DFT-PBE gives Y₃Ni₂Al₇ (space group No. 166) a magnetic moment of 0.00 μB per atom.
DFT (r2SCAN) gives PbSnO₂ (space group No. 160) (-1.5% biaxial strain in the (0001) plane) a strain energy of 3.556 meV atom⁻¹ and an average of the two in-plane principal stresses (tension taken as positive) of -2.041 GPa.
LAK gives Nd₂NiO₄ (space group No. 139) (-2% biaxial strain in the (110) plane) a max. atomic spin moment ms of 2.654 μB. In experiments on Nd2NiO4 (P42/ncm), the ordered moment is 3.2 μB (for Nd, at 1.5 K, by neutron diffraction, on a polycrystal).
MACE-MPA-0 (machine-learned potential) gives rhombohedral silver antimony ditelluride an average volume per atom of 28.9 Å³/atom. Experiment gives AgSbTe2 (P4/mmm) a volume of 27.91 Å³/atom (293 K, diffraction).
DFT-PBEsol gives PdNi₂ (space group No. 164) an average volume per atom of 12.0 Å³/atom.
DFT-PBEsol gives hafnium(III) nitride (space group No. 194) (-0.5% biaxial strain in the (0001) plane) an average volume per atom of 11.4 Å³/atom. In the lab, unstrained HfN (Fm-3m) shows a volume of 11.53 Å³/atom (diffraction).
DFT-PBE predicts that MoReS₄ (space group No. 187) has an electronic density of states near the Fermi level (within about 0.2 eV) of 0.602 states/eV per atom.
DFT-PBE predicts that MgZn2O3 (space group P3m1) (-4.5% biaxial strain in the (10-10) plane, other dimensions held) has a hole effective mass mh* harmonically averaged over directions of 0.831 m_0, a strain energy of 47.31 meV atom⁻¹ and an average of the two in-plane principal stresses (tension taken as positive) of -14.49 GPa.